DFT results

Within HSE06 hybrid DFT, NiFeIr2 (I-4m2) is found to have a density of states within about 0.2 eV of the Fermi level of 0.443 states/eV per atom, a spin polarisation near the Fermi level of 35.70 % and a largest spin moment on one atom of 3.493 μB.
half-Heusler PtMgSb (F-43m) (+1% biaxial strain in the (110) plane, other dimensions held) was studied in r2SCAN-L, where its density of states within about 0.2 eV of the Fermi level equals 0.431 states/eV per atom, its mean Fermi velocity equals 7.674 10⁵ m/s, its energy relative to the unstrained cell equals 2.633 meV/atom and its mean in-plane stress, positive in tension equals 2.062 GPa.
AlGa4P2Sb3 (R3m) was studied in DFT-LDA, where its formation energy equals -0.2 eV per atom.
GaAg3P2O8 (C2/m) was studied in DFT (PBEsol) (remark: doubtful), where its hole mass (harmonic mean over directions) equals 4.263 m_e.
Al5As4Sb (I-4m2) (-1% uniaxial strain along [001]) was studied in r2SCAN meta-GGA (remark: without LO-TO splitting), where its highest zone-center phonon frequency equals 383 cm⁻¹.
Within rVV10, RuSF (P3m1) is found to have a lowest optical phonon at the zone centre (negative if imaginary) of 190.3 cm⁻¹.
La2N (P-3m1) was studied in HSE06 hybrid DFT, where its volume equals 27 Å³ per atom.
PtMo (Pmma) was studied in LAK, where its volume equals 16 Å³ per atom.
Ag2PtSc (P4/mmm) (at 10 GPa) was studied in HSE06 hybrid DFT, where its density of states within about 0.2 eV of the Fermi level equals 0.486 states/eV per atom and its mean Fermi velocity equals 5.658 10⁵ m/s.
Within DFT (PBEsol), Pb2HfGeO8 (Imm2) is found to have an elastic Debye temperature of 383.1 K.
Within DFT (PBEsol), thorite (ThSiO4) is found to have a bulk modulus of 177 GPa.
FeCoTe2 (P-3m1) was studied in DFT (PBEsol), where its theoretical band gap equals 0.0 eV.
Zr2TiN (P63/mmc) was studied in HSE06 hybrid DFT, where its density of states within about 0.2 eV of the Fermi level equals 0.437 states/eV per atom.
AuRu2Sc3 (Cmmm) was studied in r2SCAN meta-GGA, where its theoretical band gap equals 0.0 eV.
calcite (CaCO3) (at 2.5 GPa) was studied in DFT (PBEsol), where its volume equals 12 Å³ per atom. Experimentally, CaCO3 (R-3c) at ambient pressure has a volume of 12.26 Å³/atom (diffraction).
Within r2SCAN meta-GGA, SnAlAg2 (P4/mmm) is found to have a density of 7.883 g/cm³, a mean distance to the nearest neighbour of 2.955 Å, a lattice constant a of 4.179 Å, a lattice constant c of 4.360 Å and a mean distance from the Al site to its 12 nearest neighbours of 2.998 Å.